DFT results

Task: estimate the PBE+D3(BJ) result for MoSSe [P63mc, #186] (+1.6% [1-100] uniaxial strain).
Answer: lattice constant a 3.248 Å, lattice constant c 12.34 Å, density 6.158 g/cm³, mean distance to the nearest neighbour 2.444 Å, shortest distance from Mo to its first shell of neighbours 2.404 Å and longest distance from Mo to its first shell of neighbours 2.537 Å

Task: estimate the GGA-PBEsol result for CoNi2Al3 [P4/mmm, #123] (-1% (001) biaxial strain).
Answer: volume 11.6 Å³ per atom

Task: estimate the rVV10 result for RuNi2Si6 [P-3m1, #164].
Answer: density of states within about 0.2 eV of the Fermi level 0.289 states/eV per atom

Q: What does r2SCAN+D3(BJ) give for BiSbSe3 [C2/m]?
A: The lattice constant a is 14.80 Å, the lattice constant b is 4.009 Å, the lattice constant c is 9.649 Å, the density is 6.614 g/cm³, the mean distance to the nearest neighbour is 2.680 Å and the β of the conventional cell is 95.44 °.

Q: What does PBE+D3(BJ) give for Sn4S7Se [Cm, #8] (+3% (100) biaxial strain)?
A: The lattice constant a is 13.07 Å, the lattice constant b is 3.801 Å, the lattice constant c is 13.15 Å, the density is 4.573 g/cm³, the mean distance to the nearest neighbour is 2.619 Å and the shortest distance from Se to its first shell of neighbours is 2.723 Å.

Q: What does r2SCAN+rVV10 give for Rb3Ca2Cl7 [I4/mmm, #139]?
A: The calculated band gap is 5.60 eV.

Task: estimate the GGA-PBE result for CoCu3Al [P213, #198].
Answer: lattice constant a 6.269 Å

Task: estimate the HSE06@PBE result for GeSi3C4 [Cm, #8].
Answer: calculated band gap 3.21 eV

In experiments on CdZn3O4 (alloy, P63mc), the band gap is 2.46 eV (film, near-band-edge luminescence).
Q: What does GGA-PBE give for CdZn3O4 [P3m1] (+1.5% biaxial strain in the (0001) plane, other dimensions held)?
A: The calculated smallest direct gap is 0.194 eV.

Q: What does GGA-PBE give for a 2D form of BiSbI6?
A: The calculated band gap is 2.32 eV.

Task: estimate the r²SCAN result for Ag3CuIn8 [C222] (-4.5% biaxial strain in the (001) plane).
Answer: volume 20.5 Å³ per atom

Task: estimate the GGA-PBEsol result for Ir7Pt [Cmmm, #65] (+1.2% (010) biaxial strain).
Answer: calculated band gap 0.00 eV